| Formula | Symmetry | Case | Method | Remark | Result | expt. |
|---|---|---|---|---|---|---|
| ordered CdS$_{0.25}$Se$_{0.5}$Te$_{0.25}$ | Pm | - | DFT-PBEsol | - | hole mass (harmonic mean over directions) 0.161 m_e; shear modulus (Hill average) 14.89 GPa; Young's modulus (Hill average) 40.68 GPa | - |
| BiPtY | F-43m | - | DFT-PBEsol | - | longitudinal speed of sound in a polycrystal 3.780 km/s; transverse speed of sound in a polycrystal 2.021 km/s; elastic Debye temperature 231.3 K | Debye temperature = 222 K (single crystal, calorimetric, relaxation calorimetry) |
| N$_{4}$TaTiW$_{2}$ | P3m1 | under an applied pressure of 6 GPa | PET-OMAD-S (machine-learned potential) | - | volume 12 Å³ per atom | - |
| rock-salt BrRb | - | - | DFT-PBEsol | - | calculated smallest direct gap 4.145 eV | optical gap = 6.6 eV (lowest absorption peak) |
| hexagonal close-packed Tc | - | - | DFT-PBEsol | - | density of states within about 0.2 eV of the Fermi level 1.083 states/eV per atom; mean Fermi velocity 5.019 10⁵ m/s; melting point 2500 K | melting point = 2445 K (hcp) |
| Sn2Pb2Se3Te | P4/mmm | - | DFT (LDA) | - | bulk modulus 55 GPa | - |
| PbSeTeZn | R3m | - | PET-MAD-S 1.6 (machine-learned potential) | - | lowest optical phonon at the zone centre (negative if imaginary) 24.25 cm⁻¹ | - |
| ordered Cd$_{0.25}$Hg$_{0.25}$Mg$_{0.5}$Se | Pmm2 | shear strain of +1.5% between the [010] and [100] directions | DFT-PBE | - | energy relative to the unstrained cell 0.185 meV/atom; shear stress 0.136 GPa | - |
| AsCuO$_{2}$ | P4mm | - | DFT-r2SCAN | - | density of states within about 0.2 eV of the Fermi level 0.263 states/eV per atom; mean Fermi velocity 6.083 10⁵ m/s | - |
| purple plague (AuAl2) | Fm-3m | - | MS2 | - | density of states within about 0.2 eV of the Fermi level 0.297 states/eV per atom; mean Fermi velocity 11.18 10⁵ m/s | - |
| ordered Sc$_{0.5}$In$_{0.25}$Al$_{0.25}$N | P2/m | (010) biaxial strain, ε$_{∥}$ = -3%, ε$_{⊥}$ = 0 | PET-OMAD-S (machine-learned potential) | - | energy relative to the unstrained cell 32.36 meV/atom; mean in-plane stress, positive in tension -17.07 GPa | - |
| MnO$_{8}$Zn$_{6}$ | Fm-3m | - | DFT-PBE | - | volume 11 Å³ per atom | - |
| Pt$_{3}$Se$_{5}$Te | P3m1 | - | optB86b-vdW | - | density of states within about 0.2 eV of the Fermi level 0.300 states/eV per atom | - |
| 2H-AgGaO2 | P63/mmc | - | DFT-PBEsol | - | volume 12 Å³ per atom | AgGaO2 (Pna21): volume = 13.59 Å³/atom (293 K, diffraction) |
| MnMoO$_{6}$Sr$_{2}$ | P4/mmm | - | DFT (LDA) | - | volume 11 Å³ per atom | MnMoO6Sr2 (P21/c): volume = 12.81 Å³/atom (diffraction) |
| TaO2 | I41/amd | - | DFT-PBEsol | - | volume 12 Å³ per atom | TaO2 (I41/a): volume = 11.31 Å³/atom (diffraction) |
| BiFeO$_{3}$ | R3c | - | DFT-PBEsol | not the ground state | density of states within about 0.2 eV of the Fermi level 0.587 states/eV per atom; spin polarisation near the Fermi level -63.68 %; largest spin moment on one atom 2.598 μB | ordered moment = 4.11 μB (rhombohedrally distorted perovskite, single crystal, for Fe) |
| ordered Ga$_{0.5}$Al$_{0.5}$N | R3m | R3m atomic arrangement with 25% mixed pairs | DFT (LDA) | doubtful: it includes the strain energy of another functional's geometry | energy relative to the R3m order with 38% unlike pairs 1.277 meV/atom | - |
| BaHf$_{2}$O$_{6}$Pb | Pmm2 | under uniaxial strain of +1.6% in the [001] direction | HSE06@PBE | - | calculated smallest direct gap 5.066 eV | - |
| CGe | P3m1 | - | HSE03 | - | calculated smallest direct gap 4.018 eV | - |
| HfMo$_{2}$N$_{4}$W | P2/m | under an applied pressure of 8 GPa | DFT-PBE | - | volume 10 Å³ per atom | - |
| ordered Hf$_{0.5}$Zr$_{0.5}$GeO$_{4}$ | I-4 | - | DFT-PBE | doubtful | hole mass (harmonic mean over directions) 1.416 m_e | - |
| MnPd$_{2}$Sb | P4/mmm | P4/mmm atomic arrangement with 67% mixed pairs | PET-OMat-S (machine-learned potential) | - | volume 17 Å³ per atom | MnPd2Sb (Fm-3m): volume = 16.57 Å³/atom (diffraction) |
| ILuO | P4/nmm | - | PBE+D3(BJ) | - | volume 22 Å³ per atom | volume = 22.80 Å³/atom (293 K, diffraction) |